DFT results

Within PET-OMat-S+D3(BJ) (machine-learned potential), Sr2CaGa3Si3H3 (R3) is found to have a formation energy of -0.46 eV per atom.
Within WC, BaCrSTe (Pmm2) is found to have a formation energy of -1.13 eV per atom.
Within MACE-MPA-0 (machine-learned potential), Ge5S2SeTe2 (I4mm) is found to have a formation energy of -0.14 eV per atom.
In the lab, CrN (Fm-3m) shows a formation enthalpy of -117 kJ/mol (298 K, Kubaschewski thermochemical tables). Within DFT (PBE), rock-salt CrN (remark: not the ground state) is found to have a formation energy of -0.33 eV per atom.
Within rVV10, Mo2TaTe8Ti (Pmm2) is found to have a formation energy of -0.26 eV per atom.
AsMoSi (P4/nmm) was studied in AM05, where its formation energy equals -0.33 eV per atom.
Pr2Mn2OsB5 (C2) was studied in DFT (PBE), where its formation energy equals -0.38 eV per atom.
Experiment gives AgSbTe2 (Fm-3m) a formation enthalpy of -44.5 kJ/mol (298 K, EMF). AgSbTe2 (R-3m) was studied in PBEsol+D3(BJ) (remark: doubtful: it includes the strain energy of another functional's geometry), where its formation energy equals -0.02 eV per atom.
Within PET-OMat-S (machine-learned potential), PbS5Sn4 (I4/mmm) is found to have a formation energy of -0.45 eV per atom.
Al2BaO6Ti (R32) was studied in r²SCAN+D3(BJ)-ATM, where its formation energy equals -2.98 eV per atom.
MoSe6TaV2 (R3) was studied in DFT-LDA (remark: doubtful), where its formation energy equals -0.55 eV per atom.
Ga3N2P (P3m1) was studied in DFT (PBEsol), where its formation energy equals -0.32 eV per atom.
Within PET-OMat-S (machine-learned potential), ReTe4W (P-6m2) (remark: doubtful: it includes the strain energy of another functional's geometry) is found to have a formation energy of 0.06 eV per atom.
HfO6Sr2Ti (Fm-3m) was studied in DFT (PBEsol), where its formation energy equals -3.38 eV per atom.
Experimentally, CoF3 (R-3c) has a formation enthalpy of -187 kcal/mol (single crystal, 298 K). CoF3 (Pm-3m) was studied in DFT (PBEsol) (remark: doubtful: it includes the strain energy of another functional's geometry), where its formation energy equals -1.68 eV per atom.
As measured, Hg2Cl2 (I4/mmm) has a formation enthalpy of -265.22 kJ/mol (298 K). Within r²SCAN+D3(BJ), ClHg (Fm-3m) (remark: doubtful) is found to have a formation energy of -0.33 eV per atom.